First-principles data

We ran DFT-r2SCAN on bromide sodalite Na4Al3Si3O12Br and found that its bulk elastic modulus is 60 GPa.
We ran r²SCAN+U+rVV10 on caesium chromium tribromide [C2/c, no. 15] and found that its bulk elastic modulus is 18 GPa.
When Nb3Si [I-4, no. 82] is calculated with DFT-r2SCAN, the bulk elastic modulus is 186 GPa.
We ran r²SCAN+rVV10 on Mo2Te3Se [P-6m2, no. 187] and found that its bulk elastic modulus is 42 GPa.
We ran DFT-r2SCAN on Ba4Ga6O12S [I-43m, no. 217] and found that its bulk elastic modulus is 78 GPa.
We ran r²SCAN+rVV10 on SnAs3Te6 [P21/m, no. 11] and found that its bulk elastic modulus is 24 GPa.
We ran DFT-r2SCAN on Y2RhPd3Ga4 [P-4m2, no. 115] and found that its bulk elastic modulus is 125 GPa.
When HfTiRh2 [P4/mmm, no. 123] is calculated with DFT-r2SCAN, the bulk elastic modulus is 194 GPa.
When double perovskite NaLaFeWO6 is calculated with r²SCAN+U, the bulk elastic modulus is 131 GPa.
When TiFeCoSn [F-43m] is calculated with DFT-r2SCAN, the bulk elastic modulus is 152 GPa.
We ran DFT-r2SCAN on RbHS2O7 [P21/c, no. 14] and found that its bulk elastic modulus is 14 GPa.
When barium molybdate(VI) [I41/amd, no. 141] is calculated with DFT-r2SCAN, the bulk elastic modulus is 56 GPa. In experiments on BaMoO4 (scheelite, I41/a), the bulk modulus is 56 GPa (high-pressure synchrotron powder X-ray diffraction).
When CrPd5As [P4/mmm] is calculated with DFT-r2SCAN, the bulk elastic modulus is 160 GPa.
We ran DFT-r2SCAN on double perovskite Ca2AlTaO6 and found that its bulk elastic modulus is 192 GPa.
We ran r²SCAN+rVV10 on Y3Sb2As [P-3m1] and found that its bulk elastic modulus is 71 GPa.
We ran DFT-r2SCAN on Zr4In3Al [P4/mmm, no. 123] and found that its bulk elastic modulus is 103 GPa.
When La2Au4SnBi [P-3m1, no. 164] is calculated with DFT-r2SCAN, the bulk elastic modulus is 81 GPa.
We ran r²SCAN+U on Mg2FeO3 [Cm, no. 8] and found that its bulk elastic modulus is 170 GPa.
When Ni3AuZn2 [P4/mmm, no. 123] is calculated with DFT-r2SCAN, the bulk elastic modulus is 176 GPa.
We ran DFT-r2SCAN on MgAu3Zn4 [Immm, no. 71] and found that its bulk elastic modulus is 106 GPa.
When Y3Ni2Pd [P4/mmm, no. 123] is calculated with DFT-r2SCAN, the bulk elastic modulus is 92 GPa.
We ran DFT-r2SCAN on Sc2RuIr [P4/mmm] and found that its bulk elastic modulus is 167 GPa.
When Y2CrVO8 [F222] is calculated with r²SCAN+U, the bulk elastic modulus is 138 GPa.
When Sr3LaPt8 [R3m, no. 160] is calculated with DFT-r2SCAN, the bulk elastic modulus is 136 GPa.
We ran DFT-r2SCAN on Zn5Ga4Al2 [C2/m] and found that its bulk elastic modulus is 73 GPa.
We ran r²SCAN+rVV10 on Sr3PBr3 [I4132] and found that its bulk elastic modulus is 23 GPa.
We ran DFT-r2SCAN on Ba3Ag2In9 [Immm, no. 71] and found that its bulk elastic modulus is 42 GPa.
We ran r²SCAN+rVV10 on αII-vanadium oxyphosphate and found that its bulk elastic modulus is 50 GPa.
When MgPt5Sn [P4/mmm] is calculated with DFT-r2SCAN, the bulk elastic modulus is 184 GPa.
When SrMgAu2 [R-3m] is calculated with DFT-r2SCAN, the bulk elastic modulus is 51 GPa.
When LuBiO4 [C2/c, no. 15] is calculated with DFT-r2SCAN, the bulk elastic modulus is 149 GPa.
We ran DFT-r2SCAN on TiVN [P4/nmm] and found that its bulk elastic modulus is 242 GPa.